tetragonal ordered ZnSe₀.₅Te₀.₅ (I4̄2d)
functional: DSH
calculated energy band gap: 2.59 eV
observed: ZnSe0.5Te0.5 (alloy, F-43m): band gap 2.12 eV

LiGa2Ge (P4/mmm)
functional: PET-OMat-S (machine-learned potential)
remark: without LO-TO splitting
maximum zone-center phonon frequency (no LO-TO splitting): 317 cm-1

orthorhombic ordered YP₀.₇₅Sb₀.₂₅ (Cmmm), on the lattice of Y4As3Sb
functional: PBEsol
mean density of states in a window of roughly ±0.2 eV centred on E_F: 0.124 states/eV per atom

monoclinic CaO₂ (calcium dioxide) (C2/c), -3% biaxial strain in the (001) plane
functional: PBEsol
V/N: 11.7 Å³ per atom

AsSeCl (P3m1)
functional: PBEsol+D3
calculated minimum direct energy gap: 1.010 eV

tetragonal WS (tungsten monosulfide) (I4₁md), on the lattice of NbS
functional: r²SCAN
⟨d_NN⟩: 2.510 angstrom
average nearest-neighbor distance at the 6-coordinate W site: 2.526 angstrom

rhombohedral Na₄ZnP₂ (R3̄m)
functional: r²SCAN
direction-averaged hole mass m_h (harmonic mean): 0.896 m_0
ω_max(Γ) of the simulation cell: 427.9 cm-1

cubic W (wolfram) (Im3̄m), -0.5% uniaxial strain along [111]
functional: optB86b-vdW
V/N: 15.8 Å³ per atom
observed: unstrained W (Im-3m): volume 15.85 Å³/atom (diffraction)

hexagonal W₂N₃ (ditungsten trinitride) (P6₃/mmc)
functional: optPBE-vdW
calculated energy band gap: 0.00 eV

orthorhombic Zn₂HfO₄ (Cmmm)
functional: LDA
V/N: 11.3 Å³ per atom

InAlBSb3 (P3m1)
functional: r²SCAN
mean density of states in a window of roughly ±0.2 eV centred on E_F: 0.070 states/eV per atom

hexagonal magnesium boronitride, -1.5% uniaxial strain along [1-100]
functional: PBEsol
remark: doubtful
⟨ε_∞⟩: 4.222
n_avg (long-wavelength limit, mean over directions): 2.055

orthorhombic Zr₅Cr (Cmmm)
functional: PET-OMat-S (machine-learned potential)
remark: doubtful: it relaxed to a cell whose proportions differ from the given one's by over 8%
bulk elastic modulus: 90 GPa

Sr3ZnMg3Si2 (P-62m)
functional: PBEsol+D3(BJ)
V/N: 24.2 Å³ per atom

trigonal BaInAs (P3m1)
functional: PBEsol
Θ_D (elastic): 191.6 K

cubic Cs₂SrMnBr₆ (Fm3̄m)
functional: PBEsol
maximum local spin moment: 4.458 Bohr magnetons
VRH Poisson's ratio: 0.309
longitudinal acoustic velocity (polycrystalline average): 3.025 km s⁻¹
isotropic aggregate V_S: 1.590 km s⁻¹
Θ_D (elastic): 162.1 K

rhombohedral AuCNS (R3m)
functional: PBEsol
min. optical phonon freq. at Γ (imag. as negative): -67.59 cm-1
⟨ε_∞⟩: 5.410
n_avg (long-wavelength limit, mean over directions): 2.326

trigonal Ta₂Nb₂CN (P3m1)
functional: PET-MAD-S 1.6 (machine-learned potential)
remark: without LO-TO splitting
maximum zone-center phonon frequency (no LO-TO splitting): 596 cm-1

rhombohedral ordered SnSe₀.₅Te₀.₅ (R3̄m)
functional: PBEsol
V/N: 28.6 Å³ per atom

tetragonal IrNiCu₄ (P4/mmm)
functional: HSE06
formation energy from the elements: 0.15 eV per atom

tetragonal ZrGaSe (P4/nmm)
functional: HSE06
V/N: 19.2 Å³ per atom

orthorhombic Sc₉Hf₂Zr (Immm), -2.25% uniaxial strain along [010]
functional: r²SCAN
V/N: 23.8 Å³ per atom

cubic AgScIrPt (F4̄3m)
functional: r²SCAN
V/N: 16.4 Å³ per atom

monoclinic PtSeTe (C2/m), +2.25% shear strain between [010] and [001]
functional: rVV10
min. optical phonon freq. at Γ (imag. as negative): 69.94 cm-1

orthorhombic CuAg (Pmmn)
functional: AM05
formation energy from the elements: 0.12 eV per atom

CaMg2Ag3 (P4/mmm)
functional: r2SCAN+SOC
mean density of states in a window of roughly ±0.2 eV centred on E_F: 0.365 states/eV per atom

rhombohedral ZnHOF (R3m), started as R3m
functional: r²SCAN
min. optical phonon freq. at Γ (imag. as negative): 163.7 cm-1
⟨ε_∞⟩: 2.576
n_avg (long-wavelength limit, mean over directions): 1.605
signed birefringence (n_ε − n_ω): -0.066

tetragonal Mo₂RhNi (I4/mmm)
functional: PET-OMat-S (machine-learned potential)
remark: without LO-TO splitting
maximum zone-center phonon frequency (no LO-TO splitting): 230 cm-1

rhombohedral Al₂Ni₃As (R3̄m)
functional: HSE06
remark: doubtful: it includes the strain energy of another functional's geometry
formation energy from the elements: -0.40 eV per atom

MgV2O6 (C2/m)
functional: mTASK
remark: doubtful: a label or description may not fit the structure that was computed
calculated energy band gap: 3.47 eV

triclinic ordered CsGaBr₀.₅Cl₂.₅ (P1), -1% biaxial strain in the (001) plane
functional: PBEsol
calculated energy band gap: 3.54 eV

LaFClI (R3m), +1.5% biaxial strain in the (0001) plane
functional: HSE06+D3
lattice strain perpendicular to the (0001) planes: -0.967 %